First-principles data

* CaAl2O4 (Fd-3m, no. 227): a photodiode's simulation (drift-diffusion, with HSE06's gap and AMSET on r2SCAN's bands) (remark: for evenly absorbed light, since the calculation absorbs none) photodiode f_3dB 0.86 GHz, saturation photocurrent density 196.2 A/cm²
* Sc2Ni2In (P4/mbm): r2SCAN, from the Fermi surface average plasma frequency ω_p 3.34 eV
* NaZn2InTe4 (I-42m, no. 121): HSEsol (remark: without LO-TO splitting) highest Γ-point phonon frequency 209 cm⁻¹
* In2Se5 (C2/c, no. 15): r2SCAN, over all directions electron band mass 0.45 m₀
* (10-11) La6ZrO12 surface (R-3, no. 148): r²SCAN surface formation energy 0.6 J m-2
* LaThN2 (R-3m, no. 166): r²SCAN enthalpy of formation -1.7 eV atom⁻¹
* LiCuIn2Se4 (I-4, no. 82): strained cells' levels (r2SCAN, without spin-orbit coupling) hole deformation potential 0.8 eV
* BaGa(BO3)F2 (P-62c, no. 190): an optimally tuned hybrid (PBE-based) short-range HFX fraction α_SR (tuned) 32.9 %, second central moment of the Wannier function used in the tuning procedure 1.15 Å²
* Sc4Pd2In5 (Pbam), (401) surface: r²SCAN surface formation energy 1.0 J m-2
* TiS5 (Cmcm, no. 63): r2SCAN+D4 V/N 20 Å³ per atom
* (112) NiIr3 surface (I4/mmm, no. 139): r²SCAN surface formation energy 2.4 J m-2
* KPd2In3 (P6/mmm, no. 191): r2SCAN+rVV10 bulk elastic modulus 60 GPa
* NiHf2N2 (I4/mmm, no. 139): r²SCAN calculated density 12.62 g cm⁻³, E_compound − E_competing phases -25 meV/atom, E_coh 6.95 eV atom⁻¹, density of states at the Fermi level 0.33 per eV per atom
* Ag2SnF8 (C2/m, no. 12): HSE06 calculated direct gap E_g^dir 2.67 eV
* Gd3YO6 (R-3): Boltzmann equation in r2SCAN r2SCAN average phonon linewidth-to-frequency ratio at 300 K 1.7 %
* (021) AsIO5 surface (C2/c, no. 15): r²SCAN surface formation energy 0.2 J m-2
* ZrOSe (P213, no. 198): DD-RSH-CAM with spin-orbit coupling calculated excess of the smallest direct bandgap over the fundamental bandgap at the DD-RSH-CAM level 0.71 eV
* Cd5Te4S (Imm2): r2SCAN+rVV10 enthalpy of formation -0.6 eV atom⁻¹
* Cu2ZnIn2S5 (Cm, no. 8): HSE06 calculated VBM–CBM gap 1.2 eV
* Ba3Y4O9 (R32): r²SCAN G 50 GPa, Young's modulus E 131 GPa
* LaTiN2 (R-3m, no. 166): r²SCAN bulk elastic modulus 190 GPa
* Ge(SeO3)2 (P21/c, no. 14): HSE06+D3 calculated VBM–CBM gap 6.0 eV [experiment: band gap = 5.27 eV (powder, optical diffuse reflectance)]
* Y2MnFeO6 (P21/c): HSE06 calculated VBM–CBM gap 1.7 eV
* NpRh4Zn3 (P4/mmm, no. 123): r²SCAN maximum local moment m_max 2.80 μB, magnetisation μ_0M 0.27 T, absolute DOS spin polarization at E_F 63 %, energy gain of the FM state over the most stable alternative spin configuration 20 meV per magnetic atom
* (10-13) RhPd2Be3 surface (P-3m1, no. 164): r²SCAN work function φ 4.7 eV
* ScIrAl (Pnma, no. 62), non-spin-polarized: r²SCAN G 43.3 GPa, Young's modulus E 118 GPa
* BaTa2O6 (Pbam, no. 55): HSE06 calculated VBM–CBM gap 4.5 eV [experiment: BaTa2O6 (orthorhombic): band gap = 4.1 eV]
* (210) ullmannite-type IrSbSe surface: r2SCAN+rVV10 surface formation energy 1.7 J m-2
* V3W (Fm-3m, no. 225): r²SCAN maximum local moment m_max 0.96 μB, magnetisation μ_0M 0.00 T, absolute DOS spin polarization at E_F 0.00 %, energy gain of the FM state over the most stable alternative spin configuration -15 meV per magnetic atom
* ZnMn2O4 (I41/amd, no. 141): HSE06 with independent particles, at long wavelengths static-limit birefringence Δn(0) at the HSE06 independent-particle level 0.248, HSE06 independent-particle refractive index in the long-wavelength limit 2.05 [experiment: refractive index = 2.14 (hetaerolite, at 589 nm, along c)]
* Er4Sb3 (I-43d, no. 220): r2SCAN+rVV10, quasi-harmonic to first order isochoric temperature derivative of pressure at 300 K from r2SCAN 2.71 MPa/K, Grüneisen γ (300 K, r²SCAN + dispersion correction) 1.72, orientationally averaged coefficient of linear thermal expansion α at 300 K from r2SCAN with van der Waals interactions 11.9 ppm/°C
* Lu2Mo3O12 (Pbcn): HSE06 static dielectric constant κ 7